DFT results

GGA-PBEsol gives GeSi₅ (P2/m) (P = 2 GPa) a hole conductivity effective mass (directional harmonic mean) of 0.206 m₀.

In experiments on unstrained SrFCl (P4/nmm), the refractive index is 1.644 (at 589 nm, in the basal plane, grain immersion in white light). In experiments on unstrained SrFCl (P4/nmm), the electronic permittivity is 2.71 (in the basal plane). GGA-PBE gives SrFCl (P4/nmm) (on the lattice of SrFBr) a lowest ω_opt(Γ) (< 0 if imaginary) of 84.10 cm⁻¹, a mean clamped-ion dielectric constant of 2.723, a long-wavelength refractive index n_∞ averaged over polarisation directions of 1.650 and a refractive index difference n_e − n_o of -0.032.

r²SCAN gives Cd₂Mn₂SeTe₃ (P3m1) a near-Fermi-level density of states (DOS, window half-width ≈ 0.2 eV) of 0.056 states/eV per atom, a spin polarization near the Fermi level of 92.28 % and a highest spin moment of any atom of 4.336 Bohr magnetons.

HSE predicts that a sheet of ZrS2 (-1.5% uniaxial strain along a shortest lattice vector) has a conduction band minimum below the vacuum level of 5.2 eV.